Computed values

[PBEsol] Li2BiPF12 (P-1): volume = 12.1 Å³/atom
[CHGNet 0.3.0 (machine-learned potential)] orthorhombic zinc germanium nitride, [010] axis strained uniaxially by +3%: volume = 11.8 Å³/atom; vs expt.: unstrained ZnGeN2 (Pna21): volume 11.40 Å³/atom (diffraction)
[PBE] As2 In3 P1 (Imm2, no. 44): volume = 28.3 Å³/atom
[GFN1-xTB (tight binding)] WMoS4 (R3m), +2% biaxial strain in the (0001) plane: volume = 17.7 Å³/atom
[PBE] Pt3IrAl4 (R3), +1% uniaxial strain along [0001]: volume = 14.8 Å³/atom
[PBE] lanthanum niobate (LaNbO4) (Cmmm, no. 65): volume = 15.0 Å³/atom; vs expt.: LaNbO4 (C2/c): volume 13.85 Å³/atom (diffraction)
[MACE-MPA-0 (machine-learned potential)] Ga2 N1 P1 (Ima2, no. 46), Ima2 site ordering: volume = 16.1 Å³/atom
[r2SCAN] sodium iodide (NaI) (Pm-3m, no. 221): volume = 33.0 Å³/atom; vs expt.: NaI (Fm-3m): volume 33.90 Å³/atom (diffraction)
[PBE] Fe1 Mn1 Ni9 Pd1 (P4mm, no. 99): volume = 11.6 Å³/atom
[rigid-ion Morse (force field)] SnSiO4 (F222), -3% biaxial strain in the (001) plane: volume = 17.7 Å³/atom
[PBEsol] Rb1 Se6 Te2 (R-3m, no. 166), pressure: 3 GPa: volume = 30.6 Å³/atom
[PBE] ordered AlAs0.5Sb0.5 (R3m, no. 160): volume = 26.7 Å³/atom
[PET-MAD-S 1.6 (machine-learned potential)] NaLiB2F8 (Amm2), +0.5% biaxial strain in the (010) plane: volume = 11.0 Å³/atom
[PET-OMAD-S (machine-learned potential)] 2H-gallium antimonide, -2% isotropic strain within the (10-10) plane: volume = 27.8 Å³/atom
[LDA] Ag1 Li2 Sb1 (Fm-3m, no. 225): volume = 16.1 Å³/atom; vs expt.: Ag1 Li2 Sb1 (F-43m): volume 17.83 Å³/atom (diffraction)
[PBEsol] Ag3 Cu3 Sn2 (P-6m2, no. 187), [1-100] axis strained uniaxially by +1.2%: volume = 16.2 Å³/atom
[PBE] Ga9 Ho2 Ni3 (Cmcm, no. 63): volume = 16.1 Å³/atom
[PET-MAD-S 1.6 (machine-learned potential)] MgRh6P4 (P-6m2), +2% biaxial strain in the (0001) plane: volume = 13.9 Å³/atom; vs expt.: unstrained MgRh6P4 (P-6m2): volume 13.69 Å³/atom (diffraction)
[PBE] cuprous telluride (Cu2Te) (C2/c, no. 15): volume = 24.9 Å³/atom
[r2SCAN+D3(BJ)] molybdenum sulfide selenide (MoSeS) (P-3m1, no. 164), [11-20] axis strained uniaxially by -1.5%: volume = 18.9 Å³/atom
[r2SCAN] C1 Mo1 Nb1 Si1 (Pmm2, no. 25): volume = 13.7 Å³/atom
[LDA] Hf1 O4 Sn1 (P-4m2, no. 115): volume = 11.0 Å³/atom
[PBEsol] Ge1 O6 Si1 Ti1 (P2, no. 3): volume = 16.7 Å³/atom
[PBE] Al1 Pt3 Sn1 Zn3 (Amm2, no. 38): volume = 16.0 Å³/atom